{"compound": "BaCaAg", "space_group": "P21/c", "method": "DFT (r2SCAN)", "formation energy per atom [eV/atom]": -0.18}
{"compound": "MgSb2O6 (magnesium antimonate)", "space_group": "P42/mnm, tetragonal", "method": "hybrid DFT (HSE06)", "computed smallest direct gap [eV]": 3.20, "observed": "optical gap 4.3 eV (powder, optical)"}